orthorhombic Fr2PtSb2 (Cmcm) | r²SCAN+rVV10 | formation energy: -0.56 eV/atom
tetragonal Pt2CoGa (I4/mmm) | r²SCAN | gain of a spin spiral over the lowest collinear order: 0.0 meV per magnetic atom | twist of the spin spiral: 0 ° per nm | angle from collinear of the spiral's nearest spins that turn: 0.00 ° | share of a twist's cost that competing couplings take away: 75 %
CaCoCrVSe6 (C2/m) | r²SCAN (remark: the magnetic order is undecided) | largest atomic moment: 2.82 μB | magnetisation: 0.21 T | size of the spin polarisation at Fermi level: 41 % | lead of parallel spins over the best other order: 3 meV per magnetic atom
SrCrCoPdP3 (P2/c) | r²SCAN | volume: 17.0 Å³/atom
triclinic SnSi5 (P-1) | r²SCAN | density: 3.23 g/cm³ | energy above competing phases: 64 meV/atom | cohesive energy: 4.37 eV/atom
orthorhombic ReFeNi2 (Pmma) | r²SCAN | formation energy: -0.02 eV/atom
orthorhombic YAl2N3 (Cmc2_1) | r²SCAN | net magnetic moment: 0.00 μB/atom
orthorhombic HBO2 (P2_12_12_1) | HSE | calculated least direct gap: 8.97 eV
monoclinic RhNbO4 (P2_1) | HSE | calculated band gap: 2.16 eV
monoclinic Au2RuO5 (P2_1/c) | r²SCAN+rVV10 | net magnetic moment: 0.00 μB/atom
monoclinic Mg2Ge2O4(O2) (C2) | DD-RSH-CAM with spin-orbit coupling | calculated band gap: 6.08 eV; vs lab value: Mg2Ge2O4(O2) (Pbca): optical gap 5.68 eV (polycrystal, 295 K, diffuse reflectance)
monoclinic YNi2Au3 (Cm) | r²SCAN | density: 13.38 g/cm³ | energy above competing phases: 43 meV/atom | cohesive energy: 4.41 eV/atom | states at Fermi level: 0.31 per eV per atom
monoclinic Y2MgMoO6 (P2_1/c) | r²SCAN (remark: the magnetic order is undecided) | net magnetic moment: 0.00 μB/atom
rhombohedral NiMnAl2O6 (R3) | r²SCAN+U | volume: 9.0 Å³/atom
rhombohedral HfVO3 (R-3) | r²SCAN+U | bulk modulus: 169 GPa
triclinic BaGa2TiO6 (P1) | r²SCAN | net magnetic moment: 0.00 μB/atom
monoclinic La3AgO5 (C2/m) | r²SCAN | volume: 18.3 Å³/atom
tetragonal Mn4Al2B4O12Te (I-42m) | r²SCAN+U with spin-orbit coupling | canting angle: 0.00 ° | weak moment per magnetic atom: 0.039 μB
hexagonal Ti5B4S3 (P-6m2) | GGA-PBEsol | net magnetic moment: 0.00 μB/atom
cubic Sc3TiPd4Sb4 (P-43m) | r²SCAN+rVV10 | volume: 20.7 Å³/atom
Ga8C (C2/m) | r²SCAN | formation energy: 0.15 eV/atom
Mg2HfV2O6 (Pnma) | r²SCAN+U | shear modulus: 95 GPa | Young's modulus: 237 GPa
tetragonal CaMnTc2O6 (P4_2/nmc) | r²SCAN+U | density: 5.72 g/cm³ | energy above competing phases: -1 meV/atom
cubic Mg3Ni3Rh8Ga2 (Pm-3m) | r²SCAN | net magnetic moment: 0.43 μB/atom
triclinic SnPO3Cl3 (P-1) | r²SCAN | volume: 27.3 Å³/atom
PtAl4Ge5 (Cmcm), no spin | r²SCAN | volume: 20.9 Å³/atom
orthorhombic BaCrVOS2 (Imma) | r²SCAN | net magnetic moment: 0.00 μB/atom
orthorhombic CoP2 (Pbca) | r²SCAN | net magnetic moment: 0.00 μB/atom
trigonal Sc2B (P-3m1) | r²SCAN | formation energy: -0.41 eV/atom
hexagonal NbVN2 (P6_3/mmc), j: 0.32, double counting: fixed, bands: pbesol, kelvin: 600 | PBEsol+DMFT at 600 K with J = 0.32 eV and a fixed double counting | magnetic ions' share of the states at the poorer edge of the gap by DMFT, taken as 0 if there is no gap or a wide band sets it: 0.00 %
Ga2AlB3 (P-3) | r²SCAN | volume: 12.2 Å³/atom
tetragonal ReCoCu2AuGe (P4/nmm) | r²SCAN (remark: the magnetic order is undecided) | net magnetic moment: 0.16 μB/atom